r2SCAN meta-GGA gives delafossite-type CuNbN2 a volume of 12.4 A^3/atom.
r2SCAN meta-GGA predicts that La4Sn2NF (Pmn21) has a volume of 28.9 A^3/atom.
r2SCAN meta-GGA predicts that tetragonal Ta3Sb (P4/nmm) has a volume of 20.5 A^3/atom. In experiments on Ta3Sb (Pm-3n), the volume is 18.24 Å³/atom (diffraction).
B3LYP predicts that trigonal Ca26ThC27Se9 (P3m1) has a volume of 19.5 A^3/atom.
DFT (PBEsol) gives triclinic Bi4Ge5BO17F (P1) a volume of 14.3 A^3/atom.
HSE06 hybrid DFT gives monoclinic Rh4Ir2In3SbS4 (P2) a volume of 17.7 A^3/atom.
r2SCAN+rVV10 gives NiSe6I2 (P-1) a volume of 27.7 A^3/atom.
r2SCAN meta-GGA gives CaSc8SiS10 (P1) a volume of 20.4 A^3/atom.
HSE06 hybrid DFT predicts that tetragonal Ca4ZnO5 (I4) has a volume of 13.1 A^3/atom.
r2SCAN meta-GGA predicts that anti-bixbyite trizinc dinitride (nonmagnetic calculation) has a volume of 11.5 A^3/atom.
r2SCAN meta-GGA predicts that monoclinic NiPt (P2/m) has a volume of 13.2 A^3/atom.
r2SCAN meta-GGA predicts that triclinic AlSi2B4O5N4(OH) (P1) has a volume of 10.1 A^3/atom.
r2SCAN+rVV10 gives trigonal Cs3CaSn2Br9 (P-3c1) a volume of 37.6 A^3/atom.
HSE06 hybrid DFT gives monoclinic SnWO4 (stannous tungstate) (C2/c) a volume of 15.5 A^3/atom. When SnWO4 (Pnna) is measured, the volume is 13.65 Å³/atom (diffraction).
revTPSS predicts that trigonal Hf3Ga2B4 (P-3m1) has a volume of 12.8 A^3/atom.
r2SCAN meta-GGA predicts that orthorhombic VP2O7 (Fdd2) has a volume of 12.8 A^3/atom. In experiments on VP2O7 (P21), the volume is 12.38 Å³/atom (diffraction).
r2SCAN+D4 gives orthorhombic TaMoTe4 (Pmn21) a volume of 26.2 A^3/atom.
r2SCAN+D4 gives Bi3Sb2Br2 (R-3m) a volume of 33.0 A^3/atom.
r2SCAN meta-GGA predicts that Al3BC3 (P63/mmc) has a volume of 11.4 A^3/atom.
r2SCAN meta-GGA predicts that monoclinic Hf7Mo9Si8 (Pm) has a volume of 16.2 A^3/atom.
r2SCAN+U predicts that Ba4Sr2Mg2MnZrMo2O18 (Immm) has a volume of 13.1 A^3/atom.
r2SCAN meta-GGA gives Chevrel-phase Mo3Se4 a volume of 22.2 A^3/atom. When Mo3Se4 (R-3) is measured, the volume is 21.06 Å³/atom (diffraction).
vdW-DF3-opt2 gives trigonal Ba3SbTe (P3m1) a volume of 51.7 A^3/atom.
r2SCAN meta-GGA gives orthorhombic Y3Ni2Cu9 (Immm) a volume of 15.2 A^3/atom.